Calculated properties

In experiments on NaBiO3 (R-3), the volume is 14.31 Å³/atom (diffraction). Calculations on NaBiO₃ (R-3c) with DFT-LDA yield a volume of 13 Å³/atom.

When RuTa (Pm-3m) is measured, the volume is 16.19 Å³/atom (diffraction). Calculations on B2 RuTa (Pm-3m) with MACE-MPA-0 (machine-learned potential) yield a volume of 16 Å³/atom.

Calculations on CoPdGe₂ (P2₁) with SevenNet-l3i5 (machine-learned potential) yield a bulk modulus of 112 GPa.

In the lab, unstrained LiNbO2 (P63/mmc) shows a = 2.921, c = 10.459 Å (diffraction). With DFT (PBE), we obtain for LiNbO₂ (P6₃/mmc) (under biaxial strain of -0.5% in the (0001) plane) a lattice constant a of 2.905 Å, a lattice constant c of 10.54 Å, a density of 5.687 g/cm³, a mean distance to the nearest neighbour of 2.128 Å, a shortest distance from Li to its first shell of neighbours of 2.123 Å and a longest distance from Li to its first shell of neighbours of 2.123 Å.

With DFT (PBE), we obtain for L10 NiCu (P4/mmm) (under biaxial strain of +4.5% in the (100) plane) a lowest optical phonon at the zone centre (negative if imaginary) of 158.0 cm⁻¹.

With r2SCAN+rVV10, we obtain for Ni₂AlAs (Pmc2₁) ((100) plane strained biaxially by +3%, remaining dimensions unchanged) a density of states within about 0.2 eV of the Fermi level of 0.365 states/eV per atom.

Calculations on VTi₂ZrN₄ (P2/m) (under biaxial strain of -2% in the (010) plane) with DFT (PBEsol) yield a net moment of 0.0 μB/atom.

With DFT (PBE), we obtain for Sr2AlSbO6 (Fm-3m) (at 5 GPa) a lattice constant a of 7.789 Å, a density of 5.904 g/cm³, a mean distance to the nearest neighbour of 2.087 Å, a shortest distance from Sb to its first shell of neighbours of 1.983 Å, a longest distance from Sb to its first shell of neighbours of 1.983 Å and a change in volume of -2.988 %.

Calculations on W₃MoO₁₂ (I4mm) (at a pressure of 3 GPa) with DFT (PBE) yield a theoretical smallest direct gap of 0.450 eV.

With r2SCAN meta-GGA, we obtain for SnGe (F-43m) a shear modulus (Hill average) of 36.03 GPa, a Young's modulus (Hill average) of 88.88 GPa, an elastic constant C11 of 89.94 GPa, an elastic constant C12 of 38.42 GPa, an elastic constant C44 of 45.10 GPa and a Poisson's ratio (Hill average) of 0.234.

With r2SCAN meta-GGA, we obtain for Sn3SiGe4 (P-43m) a bulk modulus of 60 GPa.

With SevenNet-0 (machine-learned potential), we obtain for Cd2SeSO8 (Amm2) an energy of formation of -1.1 eV/atom.

Calculations on Zr₂FeSe₂S₂ (Cm) (under biaxial strain of -0.5% in the (001) plane) with SevenNet-l3i5+D3(BJ) (machine-learned potential) yield a volume of 20 Å³/atom.

With SevenNet-l3i5 (machine-learned potential), we obtain for Li₄Cd₂PbSn (R-3m) a volume of 20 Å³/atom.

With DFT (PBE), we obtain for Co₂Ni₃Si₁₀ (C2/m) (under biaxial strain of -2% in the (001) plane) a volume of 13 Å³/atom.

With DFT-LDA, we obtain for Ga₄Se₃Te₃ (P2/m) (in the unit cell of Al₄Se₃Te₃) a density of states within about 0.2 eV of the Fermi level of 0.358 states/eV per atom.

Experiment gives WSe2 (1H monolayer, P63/mmc) a hole mass of 0.4 m_e (monolayer, doped, scanning SET compressibility). Calculations on 2H-WSe₂ (P6₃/mmc) (under uniaxial strain of +2% in the [1-100] direction) with PBE+D3(BJ) yield a hole mass (harmonic mean over directions) of 0.783 m_e, an energy relative to the unstrained cell of 4.490 meV/atom and a uniaxial stress, positive in tension of 3.623 GPa.

As measured, Mo2S3Se (alloy, P63/mmc) has an optical gap of 1.79 eV (1 layer, photoluminescence). Calculations on Mo₂S₃Se (P-3m1) (under biaxial strain of +3% in the (0001) plane) with GW (G₀W₀@PBE) yield a theoretical band gap of 0.8 eV.

With DFT (PBEsol), we obtain for Heusler MnRu₂Si a density of states within about 0.2 eV of the Fermi level of 0.581 states/eV per atom, a mean Fermi velocity of 2.961 10⁵ m/s, a spin polarisation near the Fermi level of 94.58 % and a largest spin moment on one atom of 2.791 μB.

With DFT (PBEsol), we obtain for Sr₂TiNbO₆ (P4/mmm) a density of states within about 0.2 eV of the Fermi level of 0.208 states/eV per atom.

Calculations on Mg2SnSiO6 (R3) (+3.6% uniaxial strain along [0001]) with DFT (PBE) yield a lattice constant a of 5.063 Å, a lattice constant c of 14.28 Å, a density of 4.581 g/cm³, a mean distance to the nearest neighbour of 1.906 Å, a shortest distance from Sn to its first shell of neighbours of 2.047 Å and a longest distance from Sn to its first shell of neighbours of 2.130 Å.

With DFT (PBE), we obtain for CaPd₂As₂ (I4/mmm) a density of states within about 0.2 eV of the Fermi level of 0.391 states/eV per atom, a Drude plasma energy (mean over directions) of 4.828 eV, a Drude plasma energy (in the basal plane) of 4.246 eV, a Drude plasma energy (along c) of 5.819 eV, a resistivity times mean free path, ρλ (mean over directions) of 14.60 10⁻¹⁶ Ω m² and a resistivity times mean free path, ρλ (in the basal plane) of 18.09 10⁻¹⁶ Ω m².

With PBEsol+U, we obtain for ZnSb₂TiS₆ (R3) a hole mass (harmonic mean over directions) of 0.603 m_e.

With LAK, we obtain for MnNiP (P-62m) a density of states within about 0.2 eV of the Fermi level of 0.497 states/eV per atom, a spin polarisation near the Fermi level of -15.63 % and a largest spin moment on one atom of 3.438 μB.